According to r²SCAN, Mg2Ru3O8 (space group C2/m) has a total magnetic moment per atom of 0.00 μ_B/atom.
At the r²SCAN level, the monoclinic YSb3O9 (10-2) surface (space group P21/m, monoclinic) shows a surface formation energy of 1.10 J/m2.
According to r²SCAN, tetragonal Ca4Al2N (space group I41/amd, tetragonal) has a ρ_calc of 2.27 g cm⁻³, a decomposition energy ΔEd (compound minus competing phases) of -3 meV/atom, an E_coh of 3.48 eV/atom and a DOS at EF of 0.27 per eV per atom.
At the r²SCAN level, orthorhombic ScFe3Si2 (space group Pmmn, orthorhombic) shows a maximum local moment m_max of 2.77 μB, a spontaneous magnetization of 0.75 T and a Fermi-level spin polarization magnitude of 4 %.
At the r²SCAN level, cubic MnGe53 (space group F-43m, cubic) shows a volume per atom of 22.9 Å3/atom.
At the r²SCAN level, the (105) surface of tetragonal BaNi2As2 (space group I4/mmm) (no spin) shows a vacuum work function of 2.95 eV.
At the r2SCAN+rVV10 level, monoclinic KCr3S5 (space group C2/m, monoclinic) shows a modulus of rigidity of 40 GPa and a Young's modulus of 98 GPa.
According to r²SCAN, the tetragonal PrPdHg5 (001) surface (space group P4/mmm, tetragonal) has a vacuum work function of 3.96 eV.
At the r2SCAN+rVV10 level, orthorhombic HgCdTeS (space group Pmc21, orthorhombic) shows a volume per atom of 29.7 Å3/atom.
According to r²SCAN, the tetragonal Mn2Ga3 (121) surface (space group P4/m, tetragonal) has a r²SCAN ΔE_ads(H) of -0.10 eV, a r²SCAN ΔE_ads(N) of 0.17 eV and a r2SCAN-calculated ΔΔE_ads(H − N) of -0.27 eV.
At the r2SCAN+U level, monoclinic V2Mo2O11 (space group P21/m, monoclinic) shows a formation energy per atom of -2.03 eV/atom.
According to r2SCAN+rVV10, orthorhombic NbTe5 (space group Cmcm, orthorhombic) has a formation energy per atom of -0.26 eV/atom.
According to r2SCAN+rVV10, tetragonal LiTi4N4 (space group I4/m, tetragonal) has a volume per atom of 10.4 Å3/atom.
As measured, AlN (P63mc) has a volume of 10.43 Å³/atom (diffraction). At the r²SCAN level, aluminum nitride shows a volume per atom of 10.4 Å3/atom.
At the HSE06, as a correction to r2SCAN+rVV10 level, the orthorhombic MgCd3S4 (010) surface (space group Pmn21, orthorhombic) shows a HSE06 ionisation potential (IP) for the lowest-energy facet of 6.95 eV and an EA (HSE06) of 4.09 eV.
At the HSE06 level, triclinic Ca4Zr4Ge7O24(CO4) (space group P1, triclinic) shows a total magnetic moment per atom of 0.00 μ_B/atom.